chalcopyrite ZnGeAs2 [I-42d], Ni substituting for Ge, 1 in 8 | HSE | theoretical widest gap near the Fermi level: 0.468 eV | theoretical gap between filled and empty levels: 0.000 eV; vs measured: undoped ZnGeAs2 (chalcopyrite, I-42d): band gap 1.15 eV (300 K)
CdSnO2 [Pmm2, orthorhombic] | HSE06+D3(BJ) | theoretical widest gap near the Fermi level: 1.173 eV
Mg2Hg2ZnS5 [Cm], neutral Hg-on-S antisite (next to 1 Hg and 3 Mg), 30-atom cell | HSE | theoretical widest gap near the Fermi level: 1.327 eV | theoretical gap between filled and empty levels: 1.327 eV
MgCdZn2O4 [I-42m, tetragonal] | M08-SO | theoretical widest gap near the Fermi level: 4.818 eV | theoretical gap between filled and empty levels: 4.818 eV
Sr2Sb2O2S3 [C2/m, monoclinic], As incorporated on the S sublattice (10-fold site), 1 in 9 | GGA-PBEsol | theoretical widest gap near the Fermi level: 0.934 eV | theoretical gap between filled and empty levels: 0.000 eV; vs measured: undoped Sr2Sb2O2S3 (P21/c): band gap 2.44 eV (powder, diffuse reflectance)
Fe2TiO5 [C2/c, monoclinic], Ni incorporated on the Fe sublattice, 1 in 8 | HSE | theoretical widest gap near the Fermi level: 1.814 eV | theoretical gap between filled and empty levels: 1.814 eV | net spin moment of the cell: 2 μB | largest spin moment on one atom: 4.056 μB; vs measured: undoped Fe2TiO5 (pseudobrookite, Cmcm): band gap 2.3 eV (single crystal, approximate value)
BaAl2O4 [P6322, hexagonal], As incorporated on the O sublattice (5-fold site), 12.5% As | r²SCAN0 (remark: doubtful) | theoretical widest gap near the Fermi level: 2.319 eV; vs measured: undoped BaAl2O4 (P63): band gap 5.8 eV (approximate)
GaAl5Sb6 [R3, rhombohedral] | optB86b-vdW | theoretical widest gap near the Fermi level: 0.744 eV | theoretical gap between filled and empty levels: 0.744 eV